Computed values

DFT (r2SCAN) run on FeMn2Si (F-43m) finished: density of states N(E) averaged over approximately E_F ± 0.2 eV = 0.438 states/eV per atom, average Fermi velocity = 4.407 10⁵ m/s, spin polarisation in the vicinity of the Fermi level = 13.08 %, largest local spin magnetic moment μ_spin = 3.185 μ_B
DFT-PBEsol run on Pb2KLiCl6 (R3), in the LiAgPb2Cl6 lattice finished: nearest-neighbor distance averaged over all atoms = 2.594 Å, average of the 6 shortest interatomic distances from the K site = 2.933 Å
hybrid DFT (HSE06) run on rubidium lithium molybdate (RbLiMoO4) (P31c) finished: ΔE_f = -2.20 eV atom⁻¹
PET-OMAD-S (machine-learned potential) run on Cs2GeClBr3 (Immm), -3% biaxial strain in the (001) plane finished: strain-induced change in total energy = 10.60 meV atom⁻¹, ⟨σ_∥⟩ (tension positive) = -1.704 GPa
DFT-PBEsol run on HfAgF6 (I4/mmm) finished: unit-cell parameter a = 5.893 Å, cell length c = 8.377 Å, volumetric mass density = 4.571 g/cm^3, nearest-neighbor distance averaged over all atoms = 2.009 Å
PET-OMat-S+D3(BJ) (machine-learned potential) run on In4Te2SeS (R3m) finished: bulk modulus B = 27 GPa
SevenNet-0 (machine-learned potential) run on CuAgNiCo (Pmm2) finished: bulk modulus B = 134 GPa
rMS-RPBEl run on FeAs3O7 (C2221) (remark: not the ground state) finished: density of states N(E) averaged over approximately E_F ± 0.4 eV = 0.233 states/eV per atom, spin polarisation in the vicinity of the Fermi level = -24.55 %, largest local spin magnetic moment μ_spin = 1.098 μ_B
DFT (LDA) run on Cd3Pu (Pm-3m) (remark: not the ground state) finished: magnetic moment per atom = 0.00 μB per atom
r²SCAN+D3(BJ)+SOC run on Mg3Lu4Al (P4/mmm), +2.4% biaxial strain in the (001) plane, other dimensions held finished: density of states N(E) averaged over approximately E_F ± 0.2 eV = 0.719 states/eV per atom, strain-induced change in total energy = 9.745 meV atom⁻¹, ⟨σ_∥⟩ (tension positive) = 2.629 GPa
rMS-RPBEl run on In3PAs2 (P-3m1) (remark: doubtful) finished: density of states N(E) averaged over approximately E_F ± 0.2 eV = 0.481 states/eV per atom
SCAN0 run on KZnCoH6 (P312) finished: theoretical band gap = 4.30 eV
DFT (r2SCAN) run on Mg5NiIn (P4/mmm), +1.5% biaxial strain in the (001) plane finished: average volume per atom = 20.6 Å3/atom
hybrid DFT (HSE06) run on ZnPtCoTi (I-4m2) finished: magnetic moment per atom = 0.00 μB per atom
mBEEF run on InBi (P4/nmm), +2.4% biaxial strain in the (110) plane (remark: doubtful: the k-mesh, or the interpolation on it, may be too coarse) finished: density of states N(E) averaged over approximately E_F ± 0.2 eV = 0.238 states/eV per atom, average Fermi velocity = 5.863 10⁵ m/s
DFT-PBEsol run on In3BAs2Sb2 (Pmm2) finished: frequency of the lowest Γ-point optical mode (negative values denote imaginary frequencies) = 26.48 cm-1
SevenNet-0 (machine-learned potential) run on Sn2GePb (P-6m2), (10-10) in-plane biaxial strain of +1.6% finished: average volume per atom = 35.5 Å3/atom
SG4 run on YWN3 (Pmc21) finished: lowest photon energy hν with α ≥ 10 μm⁻¹ = 2.440 eV, reflectance at 589 nm = 34.39 %, optical constant n at 589 nm = 3.833, optical extinction coefficient at a wavelength of 589 nm = 0.106, optical constant n at 193 nm = 2.282, optical extinction coefficient at a wavelength of 193 nm = 1.886
r²SCAN+D4 run on C9H3BCl4F2N2 (P-1), at 3 GPa finished: average volume per atom = 11.6 Å3/atom; vs observed: C9H3BCl4F2N2 (P-1) at ambient pressure: volume 13.74 Å³/atom (90 K, diffraction)
DFT (r2SCAN) run on Co8Mn4Ge3Si (R-3m) finished: density of states N(E) averaged over approximately E_F ± 0.4 eV = 0.354 states/eV per atom, spin polarisation in the vicinity of the Fermi level = 66.10 %, largest local spin magnetic moment μ_spin = 3.252 μ_B
MACE-MPA-0 (machine-learned potential) run on CoScC2 (P4/nmm) finished: ΔE_f = -0.39 eV atom⁻¹
HSE06+D3 run on C6H12N2O8 (P-1) finished: unit-cell parameter a = 6.085 Å, unit-cell edge length b = 6.094 Å, cell length c = 7.391 Å, volumetric mass density = 1.623 g/cm^3, nearest-neighbor distance averaged over all atoms = 1.095 Å, shortest bond length from O to its first coordination sphere = 0.979 Å; vs observed: a = 6.149, b = 6.198, c = 7.364 Å (single crystal, 120 K, single-crystal X-ray diffraction, on the paper's own axes)
hybrid DFT (HSE06) run on PdTe2 (P-3m1), +3% biaxial strain in the (10-10) plane, other dimensions held finished: theoretical band gap = 0.00 eV; vs observed: unstrained PdTe2 (C6, P-3m1): band gap 0 eV (a metal, no gap)
DFT (LDA) run on ScSeF (Pmmn) finished: theoretical E_g (direct) = 1.385 eV
hybrid DFT (HSE06) run on Hf3SbN (Pm-3m) finished: theoretical band gap = 0.00 eV
hybrid DFT (HSE06) run on CdAlPS (R3m) finished: ΔE_f = -0.74 eV atom⁻¹
MS2 run on FeCaSrN2 (C2/m), [100] axis strained uniaxially by -2.25% finished: magnetic moment per atom = 0.00 μB per atom
HSE03 run on V3MoO8 (P2/m) finished: theoretical band gap = 0.00 eV
DFT (LDA) run on CS2 (Cmce), at 1 GPa finished: harmonic mean of the directional hole effective masses = 0.812 m_0
r²SCANh run on GaHgF5 (Immm) finished: theoretical band gap = 3.61 eV
HSE03 run on RhTa5 (Cmmm), +3% strain along [100], no Poisson relaxation finished: density of states N(E) averaged over approximately E_F ± 0.2 eV = 0.624 states/eV per atom, strain-induced change in total energy = 14.03 meV atom⁻¹, uniaxial normal stress (compression negative) = 8.355 GPa
r²SCAN+D3(BJ) run on Bi2CdS4 (R-3m), [1-100] axis strained uniaxially by -0.75% finished: conduction-band effective mass = 0.24 m_0